Simulation summary

Sb4SeTe5, neutral Te vacancy (site 2 of 3) in a sheet, 20-atom cell / HSE06@PBE (remark: doubtful) / IP: 4.72 eV
ordered SnSe0.75S1.25 [Cm] / MACE-MPA-0+D3(BJ) (machine-learned potential) / ΔHf: -0.50 eV per atom
Al2O3, (100)-oriented slab, ~12 Å thick / HSE06@PBE / IP: 8.27 eV
Ba5Al5Pb [P-6m2], substitutional Zn on the Al site (Zn(Al)) (3-fold site), site fraction 1/15 / GGA-PBEsol / N(E) within ~0.4 eV of EF: 0.510 states/eV per atom
Hf2ZrS6 [C2/m], sheet, 2 layers / HSE06@PBE / IP: 6.87 eV
Ta2Hf2CN3 [P-6m2], substitutional Mo on the Hf site (Mo(Hf)), site fraction 1/8 / r²SCAN / substitutional energy: 2.67 eV
Pt3TeS3Se2 [Cm], neutral Se-on-S antisite (site 2 of 3), 27-atom cell / PBE+D3(BJ) / average nearest-neighbor outward relaxation at the defect site: 0.025 Å / largest displacement magnitude among host-lattice atoms: 0.035 Å
zinc-blende GaAs [F-43m], (110) surface, 10.0 Å film / HSE06 / theoretical bandgap energy: 1.37 eV [experimental value: bulk GaAs (zincblende, F-43m): band gap = 1.42 eV (297 K, earlier measurement quoted from literature)]
BaSrGe2O6 [P4/mmm], neutral Ge-on-Sr antisite (Ge(Sr)), 40 atoms/cell / GGA-PBEsol (remark: doubtful) / N(E) within ~0.4 eV of EF: 0.032 states/eV per atom
2H delafossite CuAlO2, (11-20) surface plane, d_slab = 5.8 Å / GGA-PBE / nearest-neighbor distance averaged over all atoms: 1.828 Å / z_max − z_min of the slab's atomic positions: 4.500 Å / closest atom–atom distance: 1.780 Å
Si5C3Ge2 [C2], (100) surface plane, d_slab = 7.6 Å / GGA-PBEsol (remark: doubtful: the gap is so narrow that the bands may be crossed or inverted) / theoretical min. direct gap: 0.249 eV
Na3BN2 [P2_1/c], neutral missing B atom (v(B)), 24 atoms/cell / TPSS (remark: doubtful: the cells may be in different spin or electronic states, so their differences needn't come from the stated change) / maximum local spin moment: 0.107 Bohr magnetons
behierite (BTaO4), (100) surface plane, d_slab = 9.3 Å / GGA-PBEsol / γ_surf: 1.35 J/m2
BaCuTeF [P4/nmm] / MS2 (remark: doubtful: it includes the strain energy of another functional's geometry) / ΔHf: -1.91 eV per atom
Ge7C [P-43m] / LDA / ΔHf: 0.31 eV per atom
Al5InP6 [P31m] / GFN1-xTB (tight binding) / incompressibility: 70 GPa